Calculated properties

According to PBEsol, FeSi2 (Cmce) has an effective mass of electrons of 5.35 m_0. According to HSE06, Ag4BaMg2 (I4/mmm) has a density of electronic states g(E) within roughly 0.2 eV on either side of the Fermi level of 0.230 states/eV per atom. According to WC, S4SeTeZn6 (P3m1) (remark: doubtful: the gap is so narrow that the bands may be crossed or inverted) has a theoretical minimum direct band gap of 0.074 eV. At the WC level, Heusler Co2GaMn (biaxial ε∥ = +1.2%, (001) plane) shows a net magnetic moment μ of 1.02 μ_B/atom. When unstrained Co2GaMn (cubic Heusler, Fm-3m) is measured, the saturation moment per atom is 1 μB. According to r2SCAN+D3(BJ), Pt3S8Ti (P-3m1) has a V/N of 18.9 Å³/atom. At the MACE-MPA-0 (machine-learned potential) level, CuNaS (Cmcm) shows a V/N of 18.7 Å³/atom. According to r2SCAN0, Be4CdS2Se3 (Imm2) has a theoretical minimum direct band gap of 4.155 eV. At the HSE06 level, magnesioferrite (Fe2MgO4) (remark: not the ground state; doubtful) shows a theoretical energy gap of 2.37 eV. According to r2SCAN+D3(BJ)-ATM, P4Sc5Se (R-3m) has a heat of formation of -1.82 eV per atom. According to LDA, Ge3OTi5 (P63/mcm) (remark: doubtful: it includes the strain energy of another functional's geometry) has a heat of formation of -1.34 eV per atom. At the r2SCAN+rVV10 level, SrMgAuSi2 (I-4m2) shows a heat of formation of -0.53 eV per atom. At the PBEsol level, Fe4MnPt (Cmmm) shows a lowest ω_opt(Γ) (< 0 if imaginary) of 86.64 cm⁻¹. According to PBEsol, OsRuRh8 (P2/m) (-3% biaxial strain in the (100) plane) (remark: doubtful: the average over energy may be far from the value at the Fermi level itself, and can even change the other way) has a density of electronic states g(E) within roughly 0.2 eV on either side of the Fermi level of 1.087 states/eV per atom. According to PBEsol, Ag6AlZr (P4/mmm) (remark: without LO-TO splitting) has a highest optical phonon frequency at Γ of 252 cm⁻¹. At the r²SCAN level, Cu2ZnGeS4 (Ama2) shows a heat of formation of -0.47 eV per atom. According to r²SCAN, InGa3N3Sb (Cm) (+2.4% biaxial strain in the (001) plane, other dimensions held) has a mean nearest-neighbour distance of 2.041 Å, a min. In–1NN distance of 2.179 Å and a longest center-to-vertex distance in the In coordination polyhedron of 2.445 Å. According to SevenNet-0 (machine-learned potential), CoMn7 (Fm-3m) (remark: not the ground state) has a longitudinal acoustic velocity (polycrystalline average) of 6.268 km/s, an aggregate shear-wave velocity VS of 2.520 km/s and a Debye temperature from elastic constants of 383.7 K. According to HSE06, Cd2Ta2O7 (C2/m) has a V/N of 15.7 Å³/atom. In experiments on Cd2Ta2O7 (Fd-3m), the volume is 12.71 Å³/atom (diffraction). According to PBEsol, HfZr2S6 (P-3m1) has a V/N of 18.3 Å³/atom. At the PBEsol level, CK2N2 (C2/m) shows a Debye temperature from elastic constants of 324.5 K. At the PBEsol level, Zr5S4 (I4/m) shows a density of electronic states g(E) within roughly 0.2 eV on either side of the Fermi level of 0.721 states/eV per atom. At the N12-SX level, Yb2O2S (P-3m1) (at 3 GPa) (remark: 4f levels left out) shows a theoretical minimum direct band gap of 4.545 eV and a direction-averaged hole mass mh (harmonic mean) of 0.846 m_0. At the r²SCAN level, F6GeMn (P-1) shows an aggregate shear-wave velocity VS of 2.568 km/s and a Debye temperature from elastic constants of 358.0 K. According to LAK, AlB2-type VB2 (P6/mmm) (-2.4% biaxial strain in the (0001) plane) has a V/N of 7.6 Å³/atom. Experiment gives unstrained VB2 (P6/mmm) a volume of 7.93 Å³/atom (295 K, diffraction). At the MACE-MPA-0+D3(BJ) (machine-learned potential) level, Bi2O6Te (Cmce) (biaxial ε∥ = -3%, (100) plane) shows a strain energy per atom of 17.48 meV atom⁻¹ and an average in-plane normal stress (+ tensile, − compressive) of -6.966 GPa. According to r²SCAN, ordered Li3Sr2Ta0.5Nb0.5N4 (C2) has a direction-averaged hole mass mh (harmonic mean) of 1.837 m_0. At the vdW-DF level, CHfN2Ti3 (P1) (under uniaxial strain of -2.4% in the [100] direction) shows a density of electronic states g(E) within roughly 0.4 eV on either side of the Fermi level of 0.357 states/eV per atom. At the PET-OMat-S (machine-learned potential) level, Ag5Al2 (I4/mmm) shows a stiffness matrix element C44 of 52.74 GPa and a Voigt-Reuss-Hill Poisson ratio ν_VRH of 0.401. At the PET-MAD-S 1.6 (machine-learned potential) level, ordered Cs0.5Na0.5CdSb (P-3m1) (under uniaxial strain of -3% in the [1-100] direction) shows a V/N of 32.3 Å³/atom. At the r²SCAN level, ordered Hf1.5Zr0.5InC (P-6m2) shows a heat of formation of -0.87 eV per atom. At the PBEsol level, BCo2Fe (Pnma) (biaxial ε∥ = -1.2%, (010) plane) shows a net magnetic moment μ of 1.10 μ_B/atom. According to r²SCAN, CaH6LuNa (P-6) (biaxial ε∥ = +0.8%, (11-20) plane) has an effective mass of electrons of 1.04 m_0.